{"formula": "AgCu2AuSn2", "sg": "I4mm", "xc": "SevenNet-0 (machine-learned potential)", "volume [Å³/atom]": 18.8}
{"formula": "WMoSe4", "sg": "No. 59", "xc": "PBE+D3(BJ)", "volume [Å³/atom]": 19.7}
{"formula": "LiScTe2", "sg": "R3m", "xc": "revPBE", "volume [Å³/atom]": 35.8}
{"formula": "Rh3CoNi2", "sg": "R32", "xc": "DFT-PBEsol", "volume [Å³/atom]": 12.3}
{"formula": "SrAgSeF", "sg": "P4/nmm", "xc": "PET-OMAD-S+D3(BJ) (machine-learned potential)", "volume [Å³/atom]": 18.6}
{"formula": "CoAgAl2", "sg": "No. 123", "xc": "DFT-PBEsol", "volume [Å³/atom]": 13.6}
{"formula": "tetragonal strontium titanium oxide", "experiment": "volume = 11.84 Å³/atom (diffraction)", "xc": "MACE-MPA-0 (machine-learned potential)", "volume [Å³/atom]": 12.2}
{"formula": "rock-salt hafnium monocarbide", "sg": "No. 225", "xc": "PBE+rVV10L", "volume [Å³/atom]": 12.5}
{"formula": "SnGeSSe", "sg": "R3m", "xc": "PET-OMat-S (machine-learned potential)", "volume [Å³/atom]": 24.7}
{"formula": "Ba3Sr2Al9", "sg": "R3m", "xc": "DFT-PBE", "volume [Å³/atom]": 27.1}
{"formula": "LaSi2NbO8", "sg": "No. 119", "xc": "MACE-MPA-0 (machine-learned potential)", "volume [Å³/atom]": 12.3}
{"formula": "Al3In3P5As", "sg": "No. 1", "xc": "PET-OMAD-S (machine-learned potential)", "volume [Å³/atom]": 23.2}